Computed values

Hf5Pd3 (P4/mmm, #123) by HSE06 → cell volume per atom 19.3 Å³ per atom
C40 vanadium disilicide (P6_222, #180), uniaxial [11-20] strain of -1.2% by r2SCAN → cell volume per atom 12.4 Å³ per atom; vs measured: unstrained VSi2 (P6422): volume = 12.82 Å³/atom (diffraction)
Ca2AuZn2 (Immm, #71) by vdW-DF-cx → cell volume per atom 21.5 Å³ per atom
indium tantalate (Cmmm, #65), uniaxial [100] strain of -1% by r2SCAN → cell volume per atom 12.3 Å³ per atom; vs measured: unstrained InTaO4 (P2/c): volume = 11.98 Å³/atom (diffraction)
MgBeGe2P4 (I-4), -3.6% biaxial strain in the (001) plane by HSE06 → cell volume per atom 18.8 Å³ per atom
NbNiSi (P4/nmm, #129) by rMS-RPBEl → cell volume per atom 13.5 Å³ per atom
BaRh2GaAs (I4mm, #107), (100)-plane biaxial strain: +0.5% by HSE06 → cell volume per atom 21.3 Å³ per atom
Nb4N4SO3 (P1) by HSE06 → cell volume per atom 11.6 Å³ per atom
Mg2Zn2CdO5 (Cm) by HSE06 → cell volume per atom 12.6 Å³ per atom
TiTa2W5 (I4/mmm, #139) by EAM (force field) → cell volume per atom 16.5 Å³ per atom
In4Se3S (R3m, #160), uniaxial [11-20] strain of +0.5% by r²SCAN+D3(BJ) → cell volume per atom 28.8 Å³ per atom
CuAgCoBr4 (I-4, #82) by CHGNet 0.3.0 (machine-learned potential) → cell volume per atom 28.8 Å³ per atom
Ba3Sc2ZrS7O2 (C2/m, #12) by HSE06 → cell volume per atom 22.4 Å³ per atom
RbScCdBr6 (P312) by MACE-MPA-0 (machine-learned potential) → cell volume per atom 39.0 Å³ per atom
SrNi2Si (R-3m, #166) by SCAN+rVV10 → cell volume per atom 18.0 Å³ per atom
Nb8NiRu3 (C2/m, #12) by r²SCAN+rVV10 → cell volume per atom 16.3 Å³ per atom
AgAlO2 (P63/mmc), +1% uniaxial strain along [0001] by PBEsol → cell volume per atom 11.0 Å³ per atom; vs measured: unstrained AgAlO2 (P63/mmc): volume = 11.09 Å³/atom (diffraction)
PtCoO2 delafossite by AM05 → cell volume per atom 10.1 Å³ per atom
B1 cadmium(II) oxide, uniaxial [001] strain of -0.8% by HSE06 → cell volume per atom 13.0 Å³ per atom; vs measured: unstrained CdO (Fm-3m): volume = 12.95 Å³/atom (diffraction)
InAl3N2As2 (P3m1, #156), (11-20)-plane biaxial strain: -0.5% by r2SCAN → cell volume per atom 17.4 Å³ per atom
Ca2CoO3 (Immm, #71) by rigid-ion Morse (force field) (remark: doubtful: it relaxed to a cell whose proportions differ from the given one's by over 8%) → cell volume per atom 12.8 Å³ per atom; vs measured: Ca2CoO3 (Cm): volume = 19.71 Å³/atom (diffraction)
CuGeNO (Pmmn, #59) by MACE-MPA-0 (machine-learned potential) (remark: doubtful: it relaxed to a cell whose proportions differ from the given one's by over 8%) → cell volume per atom 10.8 Å³ per atom
SiGe2 (Cm, #8) by PET-OMat-S (machine-learned potential) → cell volume per atom 22.5 Å³ per atom
In2Al5P3As4 (R3m) by PBEsol → cell volume per atom 23.2 Å³ per atom
TiAgZnAl (Pmmm, #47) by r2SCAN → cell volume per atom 15.8 Å³ per atom
NbMo2Se2Te4 (P3m1), -1.5% biaxial strain in the (0001) plane by r²SCAN+rVV10 → cell volume per atom 24.6 Å³ per atom
RhCuTe4 (P2/m, #10), at 4 GPa by PBEsol → cell volume per atom 22.2 Å³ per atom
iron platinum (P4/nmm, #129) by r2SCAN (remark: doubtful: it relaxed to a cell whose proportions differ from the given one's by over 8%) → cell volume per atom 13.9 Å³ per atom; vs measured: FePt (P4/mmm): volume = 13.80 Å³/atom (diffraction)
Cd3Mg5S6Se2 (P3m1, #156) by PBEsol → cell volume per atom 24.2 Å³ per atom
TiIrAs (P-62m, #189) by r2SCAN → cell volume per atom 15.2 Å³ per atom
LiAgTa2O6 (R3, #146) by PBEsol → cell volume per atom 11.4 Å³ per atom
Ca2BiNbO6 (R-3, #148) by PBEsol → cell volume per atom 13.9 Å³ per atom